HSE06 gives hexagonal Ga2AuCuO4 (P-6m2, hexagonal) a computed minimum vertical gap between the valence and conduction bands of 2.90 eV and a computed electronic band gap Eg with SOC included of 1.38 eV.

HSE06 predicts that rhombohedral ordered In0.5Al0.5Br3 (R3, rhombohedral) has a computed minimum vertical gap between the valence and conduction bands of 4.15 eV and a computed electronic band gap Eg with SOC included of 3.95 eV.

HSE06+D3 gives TlIn2O3(OH)3 (Pmn21) a computed minimum vertical gap between the valence and conduction bands of 2.74 eV, a computed electronic band gap Eg with SOC included of 2.66 eV, a crystal density of 7.27 g/cm³ and a formation energy with respect to competing phases of 6 meV/atom.

r2SCANh gives hexagonal CaAs (P-62m, hexagonal) a computed minimum vertical gap between the valence and conduction bands of 1.69 eV, a computed electronic band gap Eg with SOC included of 0.45 eV, a crystal density of 3.62 g/cm³ and a formation energy with respect to competing phases of -46 meV/atom.

HSE06 gives rhombohedral ordered Mg0.5Hg0.5S (R-3m, rhombohedral) a computed minimum vertical gap between the valence and conduction bands of 3.02 eV.

HSE06 predicts that Cs2PdSb2 (Cmcm) has a computed minimum vertical gap between the valence and conduction bands of 1.47 eV and a computed electronic band gap Eg with SOC included of 1.25 eV.

HSE06 predicts that tetragonal KY(C2O4)2·4H2O (I41/a, tetragonal) has a computed minimum vertical gap between the valence and conduction bands of 5.29 eV and a computed electronic band gap Eg with SOC included of 5.27 eV.

Measurements on As2Se3 (amorphous) find an optical gap of 1.8 eV (bulk glass). Measurements on As2Se3 (phase not stated) find a smallest direct gap of 2.0 eV (single crystal, 300 K, optical absorption). HSE06 gives monoclinic As2Se3 (Cc, monoclinic) a computed minimum vertical gap between the valence and conduction bands of 1.93 eV and a computed electronic band gap Eg with SOC included of 1.85 eV.

Experiment gives Cd0.5Zn0.5S0.5Se0.5 (wurtzite, P63mc) a band gap of 2.43 eV (film, 300 K, optical transmission) and a band gap of 2.45 eV (film, 300 K, optical transmission). HSE06 gives orthorhombic ZnCdSeS (Pmn21, orthorhombic) a computed minimum vertical gap between the valence and conduction bands of 2.25 eV and a computed electronic band gap Eg with SOC included of 2.16 eV.

In experiments on Al0.5In0.5P (alloy, F-43m), the smallest direct gap is 2.61 eV (film, 6e+17 carriers per cm³, p-type cladding layer in laser structure, photoreflectance). HSE06 predicts that InAlP2 (P41212) has a computed minimum vertical gap between the valence and conduction bands of 2.34 eV and a computed electronic band gap Eg with SOC included of 2.33 eV.

HSE06 gives rhombohedral Al6ScBC6 (R-3m, rhombohedral) a computed minimum vertical gap between the valence and conduction bands of 2.35 eV.

HSE06 gives orthorhombic InAgOF2 (Pnma, orthorhombic) a computed minimum vertical gap between the valence and conduction bands of 1.95 eV and a computed electronic band gap Eg with SOC included of 1.77 eV.

r2SCAN gives trigonal B2TeO6 (P-3, trigonal) a computed minimum vertical gap between the valence and conduction bands of 4.14 eV.

r2SCAN+rVV10 gives GeAs2Te4 (P42/m) a computed minimum vertical gap between the valence and conduction bands of 0.77 eV.

HSE06 gives Zn3Mo2O9 (P21/m) a computed minimum vertical gap between the valence and conduction bands of 4.58 eV.

r2SCAN gives TaMoS3 (P6322) a computed minimum vertical gap between the valence and conduction bands of 0.21 eV.

HSE06 predicts that triclinic Sn12GdSr2RbO16 (P1, triclinic) has a computed minimum vertical gap between the valence and conduction bands of 2.30 eV.

r2SCAN+U gives LiFeVO4 (Imma) a computed minimum vertical gap between the valence and conduction bands of 1.34 eV.

HSE06 predicts that hexagonal GaSc2AuO5 (P-6m2, hexagonal) has a computed minimum vertical gap between the valence and conduction bands of 3.37 eV and a computed electronic band gap Eg with SOC included of 2.68 eV.

r2SCAN gives rhombohedral KSiF5 (R3m, rhombohedral) a computed minimum vertical gap between the valence and conduction bands of 6.72 eV.

HSE06 predicts that hexagonal NbBe3N3 (P-6m2, hexagonal) has a computed minimum vertical gap between the valence and conduction bands of 2.25 eV and a computed electronic band gap Eg with SOC included of 1.97 eV.

HSE06 gives cubic TiGeF6 (P213, cubic) a computed minimum vertical gap between the valence and conduction bands of 4.97 eV and a computed electronic band gap Eg with SOC included of 4.87 eV.

Experiment gives WLi4O5 (P-1) an optical gap of 4.12 eV (powder, absorption onset in UV-Vis diffuse reflectance). HSE06 predicts that monoclinic WLi4O5 (C2/c, monoclinic) has a computed minimum vertical gap between the valence and conduction bands of 5.27 eV.

HSE06 predicts that orthorhombic CuBiAgSbS4 (Pmn21, orthorhombic) has a computed minimum vertical gap between the valence and conduction bands of 1.63 eV.

In the lab, ScCuO2 (R-3m) shows an optical gap of 3.88 eV (3-layer polytype, powder, UV-vis absorption spectra). HSE06 gives delafossite ScCuO2 (R-3m, rhombohedral) a computed minimum vertical gap between the valence and conduction bands of 3.68 eV, a crystal density of 4.56 g/cm³ and a formation energy with respect to competing phases of -13 meV/atom.

r2SCAN gives monoclinic ThTl2Te3 (C2/m, monoclinic) a computed minimum vertical gap between the valence and conduction bands of 1.97 eV.

Measurements on Bi4O7 (P-1) find a band gap of 1.82 eV (powder, UV-vis diffuse reflectance). HSE06 gives triclinic Bi4O7 (P-1, triclinic) a computed minimum vertical gap between the valence and conduction bands of 2.53 eV, a crystal density of 9.13 g/cm³ and a formation energy with respect to competing phases of 4 meV/atom.

r2SCAN+U+rVV10 predicts that Cr(HF2)3 (R-3) has a computed minimum vertical gap between the valence and conduction bands of 4.27 eV.

HSE06 predicts that Ra2Pa2O7 (Imma) has a computed minimum vertical gap between the valence and conduction bands of 5.09 eV.

r2SCAN gives Y2Te2O7 (P2/c) a computed minimum vertical gap between the valence and conduction bands of 2.34 eV.

HSE06 predicts that CuMo2SbO8 (C2/c) has a computed minimum vertical gap between the valence and conduction bands of 1.58 eV.

HSE06 predicts that TaNbO5 (Cm) has a computed minimum vertical gap between the valence and conduction bands of 4.46 eV.